DFT results

Ga2 Pd1 [Fm-3m] by WC -> density of electronic states g(E) within roughly 0.2 eV on either side of the Fermi level 0.379 states/eV per atom, Fermi velocity averaged over the Fermi surface 10.65 10⁵ m/s
TaCo2Al [Fm-3m], -1.5% biaxial strain in the (001) plane by r2SCAN -> density of electronic states g(E) within roughly 0.2 eV on either side of the Fermi level 0.206 states/eV per atom, Fermi velocity averaged over the Fermi surface 4.844 10⁵ m/s, spin polarisation in the vicinity of the Fermi level 100 %, largest atomic spin magnetic moment 1.157 μ_B, E_strained − E_unstrained 6.275 meV/atom, average in-plane stress (tensile positive) -5.238 GPa [experiment: unstrained TaCo2Al (Fm-3m): ordered moment 0.75 μB (for Co)]
Cu1 Pt1 [Pm-3m] by HSE06 -> density of electronic states g(E) within roughly 0.2 eV on either side of the Fermi level 0.538 states/eV per atom, Fermi velocity averaged over the Fermi surface 5.523 10⁵ m/s
Al3 Cu2 Pt1 [Cmmm] by LDA -> density of electronic states g(E) within roughly 0.2 eV on either side of the Fermi level 0.261 states/eV per atom
Ba1 Ca2 Mg1 [Fm-3m] by rev-vdW-DF2 -> density of electronic states g(E) within roughly 0.2 eV on either side of the Fermi level 0.768 states/eV per atom
Ga1 Ge5 [P-3m1] by LDA -> density of electronic states g(E) within roughly 0.2 eV on either side of the Fermi level 0.453 states/eV per atom
Si2 Ta1 Ti1 [P2/m], with the lattice vectors of TiTaAl2 by BLYP -> density of electronic states g(E) within roughly 0.2 eV on either side of the Fermi level 0.881 states/eV per atom, Fermi velocity averaged over the Fermi surface 3.852 10⁵ m/s
3R-niobium disulfide [R3m], sheared by +2.25% between the [11-20] and [1-100] axes by r2SCAN+D3(BJ) -> density of electronic states g(E) within roughly 0.2 eV on either side of the Fermi level 0.911 states/eV per atom, Fermi velocity averaged over the Fermi surface 2.212 10⁵ m/s, E_strained − E_unstrained 1.850 meV/atom, τ_shear 1.344 GPa